DFT results

Task: estimate the DFT (PBEsol) result for Sr2TiSnO6 in P4/mmm, No. 123.
Answer: volume 12.6 Å³ per atom

Task: estimate the r2SCAN meta-GGA result for rock-salt hafnium mononitride.
Answer: volume 11.6 Å³ per atom
Measurements on it find a volume of 11.53 Å³/atom (diffraction).